| Formula | Symmetry | System | observed | Functional | Remark | Result |
|---|---|---|---|---|---|---|
| CSi7 | P-4m2 | point defect Mg(Si) (site 2 of 4), 1 in every 28 substituted | - | LAK | doubtful | density of electronic states g(E) within roughly 0.4 eV on either side of the Fermi level 0.090 states/eV per atom |
| MoN | P31c | neutral Mo vacancy (site 2 of 2), 48-atom cell, N-rich | - | r²SCAN | - | ΔEf -0.06 eV |
| M'-type yttrium tantalate | - | - | band gap 5.1 eV (powder, absorption edge and luminescence excitation) | HSE06@PBE | - | calculated largest eigenvalue gap in the neighborhood of the Fermi level 5.946 eV; calculated energy gap between occupied and unoccupied states 5.946 eV |
| HfTa3Nb2N6 | Cm | - | - | GGA-PBE | - | V/N 11.0 Å^3/atom |
| Sb2SeTe2 | R3m | isolated sheet, 3 ML | bulk Sb2SeTe2 (alloy, R-3m): band gap 0.42 eV (98 K, FTIR) | HSE06@PBE | - | calculated minimum vertical band gap 0.318 eV |
| chalcopyrite MgSnAs2 | - | neutral point defect As(i), 32-site supercell | - | HSE | doubtful | total spin moment per cell 1 μ_B |
| BaHfSbBi | R3m | neutral point defect Ba(Hf), 28-atom supercell, referenced to the pure elements | - | r2SCAN+rVV10 | doubtful: it includes the strain energy of another functional's geometry | ΔEf -0.35 eV |
| diamond-cubic Ge | Fd-3m | - | bulk modulus 77.2 GPa | WC | - | bulk modulus K 68 GPa |
| Ta3NbW4 | Pmmm | - | - | r²SCAN | - | average distance between Nb and its 8 nearest neighbours 2.820 Å |
| NaLiTa2O6 | R3 | - | - | GGA-PBEsol | - | lattice parameter along the a axis 5.344 Å; c-axis length 13.73 Å; mass per unit volume 7.157 g/cc; mean distance to the closest neighbouring atom 1.992 Å; average distance between Ta and its 6 nearest neighbours 1.987 Å |
| (110) PtSn4 surface | Ccce | 8.4 Å slab | PtSn4 (orthorhombic PtSn4, Ccce): work function 4.7 eV (film, (010) face, photoemission secondary electron cut-off) | r²SCAN | - | E_vac − EF 4.30 eV |
| WSSe | P-3m1 | Br substituting for Se, 1 in 8 | - | PET-OMAD-S+D3(BJ) (machine-learned potential) | - | energy of substitution 0.78 eV |
| Ni3Ti-type HfPd3 | - | neutral point defect Vac(Hf) (site 2 of 2), 32-site supercell | - | r²SCAN | - | density of electronic states g(E) within roughly 0.4 eV on either side of the Fermi level 0.296 states/eV per atom |
| InAlGa2O6 | R3 | - | - | LDA | - | mass per unit volume 6.335 g/cc; mean distance to the closest neighbouring atom 1.921 Å; lattice parameter along the a axis 5.036 Å; c-axis length 13.51 Å; average distance between Ga and its 6 nearest neighbours 2.002 Å; average distance between Al and its 6 nearest neighbours 1.917 Å |
| Cd2SnO4 | Pbam | (010) surface, 5.0 Å film | - | PBE+D3(BJ) | - | electron affinity χ 4.70 eV |
| InGa3O6 | R3 | - | - | GGA-PBE | doubtful: it includes the strain energy of another functional's geometry | enthalpy of formation -1.70 eV atom⁻¹ |